Computed values

[MACE-MPA-0 (machine-learned potential)] rhombohedral SrAl2HfO6 (R3): volume = 11 Å³ per atom
[r2SCAN] hexagonal VIr3 (P63/mmc) (remark: without LO-TO splitting): top optical phonon = 233 cm⁻¹
[r2SCAN-L] hexagonal TiPdSi (P63mc): energy of formation = -0.6 eV per atom
[r2SCAN] BaCa4Te5 (C2/m), -4.5% biaxial strain in the (001) plane: volume = 33 Å³ per atom
[PBEsol] tetragonal TiSiO4 (I-4), (001)-plane biaxial strain: -1%: lattice constant a = 5.535 Å, lattice constant c = 8.026 Å, density = 1.890 g/cm³, mean distance to the nearest neighbour = 1.653 Å, shortest distance from O to its first shell of neighbours = 1.624 Å, longest distance from O to its first shell of neighbours = 1.794 Å
[PBEsol] rhombohedral Sr4SnSe5 (R-3m): computed band gap = 1.4 eV
[PBEsol] Sr2FeO2F2 (I4/mmm), -3.6% uniaxial strain along [110], other dimensions held: net moment = 0.4 μB per atom
[MS-B86bl] HfZr3Pd2 (P4mm), at 8 GPa: density of states within about 0.2 eV of the Fermi level = 0.618 states/eV per atom
[r2SCAN] TaNi3 (Pm-3n): density = 12.08 g/cm³, mean distance to the nearest neighbour = 2.374 Å, lattice constant a = 4.613 Å, mean distance from the Ta site to its 12 nearest neighbours = 2.579 Å
[TM] trigonal ordered Cd0.875Hg0.125Se (P3m1) (remark: doubtful: it includes the strain energy of another functional's geometry): energy of formation = -0.5 eV per atom
[HISS] orthorhombic MgRuGa (Pmmm): computed band gap = 0.0 eV
[PBEsol] monoclinic ordered Ba0.5Sr1.5MgSb2 (Cm): bulk modulus = 34 GPa
[PBEsol] rhombohedral ordered Mg0.5Cd0.5Se0.5Te0.5 (R3m), 2 GPa: volume = 29 Å³ per atom
[HISS] α′-Ag3In, ε_[111] = +1%, uniaxial (remark: doubtful: the k-mesh, or the interpolation on it, may be too coarse): volume = 19 Å³ per atom [experimental value: unstrained Ag3In (Pm-3m): volume 17.79 Å³/atom (diffraction)]
[r2SCAN+D3(BJ)] InGa2TeSSe (Cm): computed band gap = 1.1 eV
[PBEsol] cubic V3Ru (Fm-3m): volume = 13 Å³ per atom
[r2SCAN] orthorhombic NiZnSi (Pmmm): volume = 14 Å³ per atom
[rVV10] monoclinic HfPt3S3Se5 (Pm): shear modulus (Hill average) = 22.27 GPa, Young's modulus (Hill average) = 56.64 GPa, Poisson's ratio (Hill average) = 0.272
[SCAN] tetragonal Ti2Mo (P4/mmm): volume = 16 Å³ per atom
[PBEsol] tetragonal Rb2N3I (P4/mbm) (remark: without LO-TO splitting): top optical phonon = 2168 cm⁻¹
[LDA] monoclinic CsPdI3 (C2/m): hole mass (harmonic mean over directions) = 1.290 m_e
[HSE06+D3(BJ)] rhombohedral PtSe2 (R-3m), 0.5 GPa: volume = 21 Å³ per atom [experimental value: PtSe2 (P-3m1) at ambient pressure: volume 20.18 Å³/atom (diffraction)]
[PET-OMAD-S (machine-learned potential)] rhombohedral ordered GeS0.2Se0.6Te0.2 (R3m): elastic constant C44 = 36.77 GPa, Poisson's ratio (Hill average) = 0.256, longitudinal speed of sound in a polycrystal = 3.693 km/s, transverse speed of sound in a polycrystal = 2.116 km/s, elastic Debye temperature = 248.7 K
[PET-MAD-S 1.6+D3(BJ) (machine-learned potential)] β-WSi2, (10-10)-plane biaxial strain: -1% (remark: without LO-TO splitting): top optical phonon = 459 cm⁻¹ [experimental value: WSi2 (I4/mmm): highest zone-centre phonon 450 cm⁻¹ (film, Raman scattering)]